Hf2Zr2O (space group P-3m1)
functional: HSE12s
remark: doubtful: the cell is unstable against strain in DFT
elastic constant C44: 72.39 GPa
Poisson's ratio (Hill average): 0.278
longitudinal speed of sound in a polycrystal: 4.803 km/s
transverse speed of sound in a polycrystal: 2.665 km/s
elastic Debye temperature: 332.2 K

TiMo2V (space group F-43m)
functional: OFR2
volume: 14.9 Å³/atom

SrCaTi2F10 (space group C2)
functional: HSE06 hybrid DFT
volume: 15.8 Å³/atom

ZrCoSi2 (space group R-3m)
functional: MS2
formation energy: -0.62 eV/atom

Nowotny–Juza LiZnAs
functional: DFT-LDA
volume: 16.3 Å³/atom

HfTiSe2Te2 (space group P2/m), +2% uniaxial strain along [010], other dimensions held
functional: r2SCAN-L
calculated band gap: 0.00 eV

In3AlN3P (space group Cm)
functional: optB86b-vdW
calculated smallest direct gap: 0.295 eV

Ta3Co2In3 (space group P-62m)
functional: HSE06 hybrid DFT
formation energy: 0.00 eV/atom

CaV2O4 (space group Fd-3m)
functional: GGA-PBEsol
volume: 11.7 Å³/atom
lab value: CaV2O4 (Pnma): volume 10.54 Å³/atom (diffraction)

Ag2HgSnS4 (space group I-42m), +1% [001] uniaxial strain, lateral dimensions fixed
functional: r2SCAN meta-GGA
lowest optical phonon at the zone centre (negative if imaginary): 25.17 cm⁻¹

MnCu4In (space group F-43m), ε_[110] = +1%, uniaxial
functional: GGA-PBEsol
density of states within about 0.2 eV of the Fermi level: 0.309 states/eV per atom
spin polarisation near the Fermi level: 41.68 %
largest spin moment on one atom: 3.950 μB
energy relative to the unstrained cell: 0.541 meV/atom
uniaxial stress, positive in tension: 1.320 GPa
lab value: unstrained MnCu4In (P63mc): ordered moment 4.5 μB (for Mn, at 22 K, by neutron diffraction)

CaLaNO (space group R3m), on the lattice of SrLaNO
functional: DD-RSH-CAM
calculated band gap: 3.73 eV

Na3AuO (space group Pm-3m), (001) biaxial strain, ε = +3%
functional: GGA-PBEsol
calculated band gap: 0.97 eV

MgLa2Y (space group P4mm), (001) biaxial strain, ε = -1.6%
functional: SOGGA
volume: 30.1 Å³/atom

Al2SnSi3O11 (space group P1)
functional: r2SCAN+D3(BJ)
lattice constant a: 5.231 Å
lattice constant b: 5.258 Å
lattice constant c: 9.430 Å
density: 3.197 g/cm³
mean distance to the nearest neighbour: 1.662 Å

BeCd3S4 (space group I-42m)
functional: GGA-PBEsol
lowest optical phonon at the zone centre (negative if imaginary): 61.17 cm⁻¹
mean electronic relative permittivity: 6.160
long-wavelength refractive index (mean over directions): 2.482
birefringence (extraordinary less ordinary index): -0.024

MgCd3SeSTe2 (space group Pm)
functional: r2SCAN meta-GGA
electron effective mass: 0.14 m_e

ZrMoSi6 (space group P4/mmm), on the lattice of ZrMoAl6
functional: r2SCAN meta-GGA
density of states within about 0.2 eV of the Fermi level: 0.573 states/eV per atom
spin polarisation near the Fermi level: -4.39 %
largest spin moment on one atom: 0.624 μB

Hf3C2N (space group P-3m1)
functional: DFT-LDA
formation energy: -1.48 eV/atom

Sc2InYN4 (space group P4mm)
functional: DFT-LDA
volume: 12.0 Å³/atom

SrBi2O4 (space group C2/m)
functional: HISS
calculated band gap: 3.14 eV

BeCu2Br2Cl2 (space group Fmm2)
functional: r2SCAN meta-GGA
formation energy: -0.91 eV/atom

NbSiSb (space group P4/nmm)
functional: mBEEF
volume: 17.7 Å³/atom

Zr2InAs (space group Cm)
functional: MACE-MPA-0 (machine-learned potential)
volume: 22.5 Å³/atom

Ba2PBr (space group R-3m)
functional: GGA-PBEsol
calculated band gap: 1.08 eV

Cd5HgSe2Te4 (space group C2)
functional: GGA-PBEsol
bulk modulus: 44 GPa

HfSnO4 (space group Cmmm), pressure: 3 GPa
functional: r2SCAN meta-GGA
calculated band gap: 3.16 eV

monoclinic ZrO2, ε_[010] = -3.6%, uniaxial
functional: evGW0@r2SCAN
calculated band gap: 5.78 eV
lab value: unstrained ZrO2 (monoclinic, P21/c): band gap 5.83 eV (direct)

GaAs (space group P63/mmc)
functional: GGA-PBEsol
density of states within about 0.2 eV of the Fermi level: 0.422 states/eV per atom
mean Fermi velocity: 9.053 10⁵ m/s
energy relative to the zinc blende structure: 298.6 meV/atom

BaO4IBr (space group Aea2)
functional: r2SCAN+D3(BJ)-ATM
remark: doubtful: the cell and its end members may not have kept one structure
energy of mixing from BaO4Br2 and BaO4I2 in the Ccce structure: 0.585 meV/atom

CrB-type YGe (space group Cmcm)
functional: GGA-PBEsol
remark: without LO-TO splitting
highest zone-center phonon: 212 cm-1

TaNbAsP (space group Pc)
functional: GGA-PBEsol
shear modulus (Hill average): 110.1 GPa
Young's modulus (Hill average): 278.4 GPa
Poisson's ratio (Hill average): 0.264
longitudinal speed of sound in a polycrystal: 5.958 km/s
transverse speed of sound in a polycrystal: 3.373 km/s
elastic Debye temperature: 440.6 K